According to PBE0@PBE, W<sub>2</sub>Mo<sub>2</sub>Se<sub>7</sub>Te (Pm, no. 6) has a calculated band gap of 1.81 eV.
At the rigid-ion Morse (force field) level, BaSr<sub>2</sub>Zr<sub>3</sub>O<sub>9</sub> (P-3m1, no. 164) shows a lowest optical phonon at the zone centre (negative if imaginary) of 30.68 cm⁻¹.
According to PET-OMat-S (machine-learned potential), HgS (P6<sub>3</sub>mc, no. 186) (+3.38% shear strain between [11-20] and [1-100]) has an energy relative to the unstrained cell of 1.461 meV/atom and a shear stress of 0.522 GPa.
According to PET-OMat-S (machine-learned potential), Zr2MoRu3Si3 (Amm2) (+2% uniaxial strain along [100]) has a volume of 15.5 Å³/atom.
At the PBEsol level, monoclinic NaN<sub>3</sub> (at 4.5 GPa) (remark: doubtful) shows an electron effective mass of 1.10 m_e.
According to SevenNet-l3i5 (machine-learned potential), Ag2InAlO4 (P1) has a bulk modulus of 126 GPa.
According to GFN1-xTB (tight binding), ordered Ge<sub>0.375</sub>Si<sub>0.625</sub> (Cmm2, no. 35) (-0.8% uniaxial strain along [010]) has a volume of 22.7 Å³/atom.
According to PBE, CsAgF<sub>2</sub> (P4/mmm, no. 123) has an elastic constant C33 of 59.96 GPa and an elastic constant C44 of 7.96 GPa.
At the PBE+U level, K<sub>3</sub>Mn<sub>2</sub>ZnF<sub>9</sub> (P4/mmm, no. 123) shows a lattice constant a of 4.228 Å and a lattice constant c of 12.63 Å.
According to PBEsol, MnSbO3 (R3m) (-1% biaxial strain in the (0001) plane) has a density of states within about 0.2 eV of the Fermi level of 0.139 states/eV per atom, a spin polarisation near the Fermi level of 98.91 %, a largest spin moment on one atom of 3.640 μB, an energy relative to the unstrained cell of 2.187 meV/atom and a mean in-plane stress, positive in tension of -2.590 GPa.
According to PBE, YSc<sub>3</sub>GaN<sub>5</sub> (Cm, no. 8) (remark: doubtful: it includes the strain energy of another functional's geometry) has a formation energy of -1.43 eV/atom.
According to r²SCAN, B5Al3N8 (P3m1) has a hole mass (harmonic mean over directions) of 0.925 m_e.
At the PBE level, Zn<sub>3</sub>S<sub>2</sub>Se (P3m1, no. 156) (-2.4% biaxial strain in the (11-20) plane) (remark: without LO-TO splitting) shows a highest zone-center phonon of 332 cm-1.
According to PET-OMAD-S (machine-learned potential), InAl<sub>2</sub>P<sub>3</sub> (Imm2, no. 44) (on the lattice of InAl2As3) has a shear modulus (Hill average) of 35.33 GPa and a Young's modulus (Hill average) of 84.56 GPa.
According to PBE, Ga<sub>2</sub>AlAs<sub>3</sub> (Cm, no. 8) has an energy relative to the Cm order with 44% unlike pairs of -0.541 meV/atom.
At the PBEsol level, half-Heusler MgCuBi (+2.25% biaxial strain in the (110) plane, other dimensions held) shows a density of states within about 0.2 eV of the Fermi level of 0.211 states/eV per atom, a mean Fermi velocity of 7.551 10⁵ m/s, an energy relative to the unstrained cell of 9.288 meV/atom and a mean in-plane stress, positive in tension of 2.980 GPa.
At the PBE level, HfZrRe<sub>2</sub>Si<sub>2</sub> (P-62m, no. 189) shows a formation energy of -0.77 eV/atom.
Experimentally, unstrained MgO (rocksalt, Fm-3m) has a band gap of 7.5 eV (direct). At the GW (G0W0@PBE) level, wurtzite MgO (+2% biaxial strain in the (10-10) plane) shows a calculated band gap of 5.46 eV.
According to LDA, TlAl<sub>2</sub>CAs (P4mm, no. 99) has a volume of 19.5 Å³/atom.
At the PET-OMat-S (machine-learned potential) level, CoCuSnBi (P3m1, no. 156) shows an elastic constant C44 of 45.20 GPa, a Poisson's ratio (Hill average) of 0.310, a longitudinal speed of sound in a polycrystal of 3.613 km/s, a transverse speed of sound in a polycrystal of 1.896 km/s and an elastic Debye temperature of 235.8 K.
According to PBEsol, ordered Sn<sub>0.5</sub>Si<sub>0.5</sub>O<sub>2</sub> (P2, no. 3) (+1.5% uniaxial strain along [010]) has a longest distance from Sn to its first shell of neighbours of 1.951 Å and a mean transverse strain of -0.198 %.
At the PBE0@PBE level, a two-dimensional crystal of SnPt<sub>2</sub>S<sub>2</sub>Te<sub>3</sub>Se (+2.4% uniaxial strain along a shortest lattice vector, other dimensions held) (remark: doubtful) shows an electron affinity of 3.72 eV.
In the lab, ZnO (P63mc) shows a volume of 11.80 Å³/atom (diffraction). At the PET-OMat-S (machine-learned potential) level, rock salt ZnO (Fm-3m, no. 225) shows a volume of 10.2 Å³/atom.
According to MEAM (force field), osbornite (TiN) (+0.5% uniaxial strain along [111]) has an energy relative to the unstrained cell of 0.287 meV/atom and a uniaxial stress, positive in tension of 1.937 GPa.
According to PBE+D3(BJ), AlBN2 (Imm2) (+1.6% uniaxial strain along [010]) has a calculated band gap of 2.30 eV.
According to r²SCAN, Co<sub>2</sub>NiCu (Pmm2, no. 25) (-3.6% biaxial strain in the (001) plane) has a calculated band gap of 0.00 eV.
At the MACE-MPA-0 (machine-learned potential) level, Y6InGaN8 (C2/m) (+0.8% uniaxial strain along [010]) shows an energy relative to the unstrained cell of 0.479 meV/atom and a uniaxial stress, positive in tension of 1.379 GPa.
At the PBEsol level, Y<sub>2</sub>InN<sub>3</sub> (C2/m, no. 12) shows an energy relative to the Immm order of -2.248 meV/atom.
According to PBEsol, YNbO4 (P-4m2) has a formation energy of -3.08 eV/atom.
According to PBEsol, HfCo<sub>6</sub>Ge<sub>6</sub> (P6/mmm, no. 191) has a lattice constant a of 4.979 Å, a lattice constant c of 7.685 Å, a density of 9.740 g/cm³, a mean distance to the nearest neighbour of 2.424 Å, a shortest distance from Hf to its first shell of neighbours of 2.611 Å and a longest distance from Hf to its first shell of neighbours of 3.141 Å.
According to B3LYP, Ge<sub>2</sub>TiSnO<sub>6</sub> (P4mm, no. 99) has a calculated smallest direct gap of 4.144 eV.
At the LDA level, Al2SeS (P3m1) (P3m1 order with 0% unlike pairs) (remark: doubtful: it includes the strain energy of another functional's geometry) shows an energy relative to the P-6m2 order with 33% unlike pairs of -0.056 meV/atom.